PBEsol predicts that In3AlO6 in R3 (+0.5% biaxial strain in the (11-20) plane) has a cell volume per atom of 12 Å3/atom.
PBE predicts that Sn2W2S7Se in Pm, #6 (remark: doubtful: it includes the strain energy of another functional's geometry) has an enthalpy of formation of -0.3 eV/atom.
PBEsol predicts that Na2ScBiSb in P4/nmm, #129 (under biaxial strain of +0.8% in the (001) plane) has a cell volume per atom of 31 Å3/atom.
As measured, SiO2 (P3121) has a band gap of 9.0 eV (quartz, approximate). HSE06 gives low quartz (SiO2) a theoretical bandgap of 7.4 eV.
PET-OMat-S (machine-learned potential) gives SnSiO4 in Cmmm (on the lattice of TiSiO4) (remark: without LO-TO splitting) an ω_max(Γ) of 899 cm⁻¹.
PBEsol gives CdZnSe2 in P3m1, #156 (under biaxial strain of +1% in the (0001) plane) an out-of-plane strain ε_⊥ for the (0001) orientation of -0.724 %.
PET-MAD-S 1.6+D3(BJ) (machine-learned potential) predicts that CdTeMoO6 in P-421m, #113 (under biaxial strain of -1% in the (001) plane) has a lowest zone-centre optic mode frequency (negative when imaginary) of 40.30 cm⁻¹.
SevenNet-l3i5 (machine-learned potential) gives Ni8GeSi3 in Imm2, #44 (under 4 GPa pressure) a cell volume per atom of 11 Å3/atom.
LDA predicts that In2NP in P-4m2 has a crystallographic density D_x of 5.839 g cm⁻³, an average nearest-neighbor distance of 2.275 Å, a cell parameter a of 3.813 Å, a unit-cell edge length c of 5.372 Å and an average distance from the In site to its 4 nearest neighbors of 2.339 Å.
PBEsol gives Ge3SSe2 in Immm, #71 an enthalpy of formation of -0.3 eV/atom.
PBE gives YAlGaN3 in P3m1 a hole eff. mass (directional harmonic avg.) of 0.574 m_e.
PBEsol gives InGa2N2As in Imm2, #44 a crystallographic density D_x of 6.206 g cm⁻³, an average nearest-neighbor distance of 2.094 Å, a cell parameter a of 3.435 Å, a cell parameter along the b axis of 3.630 Å, a unit-cell edge length c of 15.33 Å and an average distance from the N site to its 4 nearest neighbors of 2.058 Å.
Experiment gives MgRuSn4 (I4/mcm) a volume of 21.21 Å³/atom (diffraction). r2SCAN gives MgRuSn4 in I4/mcm, #140 a cell volume per atom of 22 Å3/atom.
PET-MAD-S 1.6 (machine-learned potential) predicts that ZrMoCN in P-3m1, #164 (remark: without LO-TO splitting) has an ω_max(Γ) of 630 cm⁻¹.
r2SCAN predicts that CuGaW2O8 in P2, #3 has a m_e* of 1.76 m_e.
In experiments on GeTe (R3m), the band gap is 0.6 eV (distorted rock salt). PW91 gives rhombohedral GeTe a theoretical bandgap of 0.6 eV.